Calculated properties

Within r2SCAN+SOC, Au4Al (space group Cmmm) is found to have a heat of formation of -0.19 eV/atom. Within r2SCAN, SrAgIn intermetallic (space group P-62m) is found to have a heat of formation of -0.42 eV/atom. Within LDA, TiPdGe (space group P-62m) (remark: doubtful: it includes the strain energy of another functional's geometry) is found to have a heat of formation of -0.75 eV/atom. Within r2SCAN, magnesium silver tin selenide (MgAg2SnSe4) (space group I-42m) is found to have a heat of formation of -0.58 eV/atom. manganese zinc carbide (Mn2ZnC) (space group P63/mmc) was studied in PET-OMat-S (machine-learned potential), where its heat of formation equals -0.11 eV/atom. Within BEEF-vdW, Ba2Sr3Ca intermetallic (space group Amm2) is found to have a heat of formation of 0.02 eV/atom. aluminum gallium titanium oxide (AlGaTiO5) (space group Cmc21) was studied in PBEsol, where its heat of formation equals -2.75 eV/atom. Within SevenNet-0 (machine-learned potential), lautite (CuAsS) is found to have a heat of formation of -0.18 eV/atom. In the lab, it shows a formation enthalpy of -64.3 kJ/mol (at 298 K, by electromotive force measurements). Ca6SnSiO2 (space group Fm-3m) was studied in revTPSS (remark: doubtful: it includes the strain energy of another functional's geometry), where its heat of formation equals -1.61 eV/atom. Within LDA, a nanosheet of Sn2CdO2Br2 (space group C2/m) (1-layer-thick film) is found to have a heat of formation of -1.22 eV/atom. Within r2SCAN+D3(BJ), strontium phosphide (Sr2P) (space group Fd-3m) is found to have a heat of formation of -1.03 eV/atom. Cr4CuTe8 (space group F-43m) was studied in SevenNet-l3i5 (machine-learned potential), where its heat of formation equals -0.24 eV/atom.